compound & space group & functional & compression modulus [GPa] & expt. \\
\hline
BiSr$_{2}$KO$_{5}$ & Immm, #71 & DFT (PBEsol) & 85 & - \\
AlSc$_{2}$LaO$_{6}$ & R3, #146 & SevenNet-l3i5+D3(BJ) (machine-learned potential) & 166 & - \\
SnCaO$_{3}$ & Cmcm, #63 & HSE06 hybrid DFT & 147 & SnCaO3 (Pnma): bulk modulus 163 GPa (high-pressure diffraction) \\
ordered LaAl$_{0.5}$Ga$_{0.5}$ & Cmcm, #63 & HSE12s & 57 & - \\
SnWV$_{4}$ & Cmmm, #65 & PET-MAD-S 1.6 (machine-learned potential) & 192 & - \\
Al$_{3}$PtFe$_{2}$ & P4/mmm, #123 & DFT (PBEsol) & 196 & - \\
ordered ScSe$_{0.8}$S$_{0.2}$ & I4/m, #87 & PET-MAD-S 1.6 (machine-learned potential) & 89 & - \\
In$_{6}$PAs$_{5}$ & R3, #146 & PET-OMAD-S+D3(BJ) (machine-learned potential) & 61 & - \\
Mn4GaGe & Cmcm & SevenNet-l3i5 (machine-learned potential) & 71 & - \\
Ag$_{2}$YLa & Fm$\bar{3}$m, #225 & PET-MAD-S 1.6 (machine-learned potential) & 54 & - \\
AgZnRh$_{4}$Sc$_{2}$B & I4mm, #107 & HSE06 hybrid DFT & 163 & - \\
ZnHgCdS$_{3}$ & P2$_{1}$, #4 & Stillinger-Weber (force field) & 68 & - \\
Fe$_{11}$Si & Cmmm, #65 & MACE-MPA-0 (machine-learned potential) & 198 & - \\
Zn6S2SeTe3 & Cm & PET-OMat-S (machine-learned potential) & 50 & - \\
Sn6CuAg5 & R-3 & PET-MAD-S 1.6 (machine-learned potential) & 64 & - \\
InZnNiPd & F$\bar{4}$3m, #216 & MACE-MPA-0 (machine-learned potential) & 126 & - \\
YLaO$_{3}$ & R$\bar{3}$, #148 & HSE06 hybrid DFT & 128 & - \\
Ir3Ni7 & C2/m & DFT (PBEsol) & 279 & - \\
PdSrBa$_{2}$ & Immm, #71 & PET-MAD-S 1.6 (machine-learned potential) & 17 & - \\
Al$_{5}$Ni & P$\bar{3}$m1, #164 & DFT (PBEsol) & 98 & - \\
ordered Ba$_{0.5}$Sr$_{0.5}$CaSn & Pmn2$_{1}$, #31 & PET-MAD-S 1.6 (machine-learned potential) & 30 & - \\
MgTe & Fm$\bar{3}$m, #225 & vdW-DF-cx & 49 & - \\
AuWTa$_{2}$ & Ama2, #40 & PET-OMAD-S (machine-learned potential) & 219 & - \\
Hf6Zn4InPb & I4/mmm & MACE-MPA-0 (machine-learned potential) & 103 & - \\
In$_{3}$Zr$_{2}$ & P4/m, #83 & PET-OMat-S (machine-learned potential) & 84 & - \\
CuTi2Si2 & C2/m & PET-OMat-S (machine-learned potential) & 147 & - \\
Tl$_{2}$BaS$_{2}$ & R$\bar{3}$m, #166 & rVV10 & 29 & - \\
AgPt$_{2}$Te$_{3}$ & P$\bar{3}$m1, #164 & MACE-MPA-0 (machine-learned potential) & 51 & - \\
SbSeO & C2, #5 & r2SCAN+D3(BJ) & 21 & - \\
Sc2Cu3 & I4/mmm & r2SCAN meta-GGA & 104 & - \\
spinel Ge$_{3}$N$_{4}$ & - & PET-MAD-S 1.6 (machine-learned potential) & 234 & bulk modulus 295 GPa (γ, spinel, equation of state) \\
Cr$_{16}$Mo$_{3}$VNb$_{4}$ & P$\bar{4}$3m, #215 & PET-OMat-S (machine-learned potential) & 214 & - \\